Compound, Space group, System, Theory, Remark, Result, expt.
bcc Fe, Im-3m, "(001) surface, 7.0 Å film", DFT-PBE, -, work function 3.38 eV, work function 4.67 eV ((001) face)
TiHfCN, R3m, "neutral N vacancy (next to 3 Hf and 3 Ti), 32-atom cell, from the pure elements", DFT-PBE, doubtful: it includes the strain energy of another functional's geometry, formation energy 2.83 eV, -
ZnSiO3, R32, "neutral O vacancy (4-fold site), 40-atom cell", HSE06@PBE, -, computed widest gap near the Fermi level 4.008 eV; computed gap between filled and empty levels 4.008 eV, -
CoNiBr4, C2/m, "sheet, 1 layer", rev-vdW-DF2, "doubtful: the cells may be in different spin or electronic states, so their differences needn't come from the stated change", net magnetic moment 0.83 μB per atom, -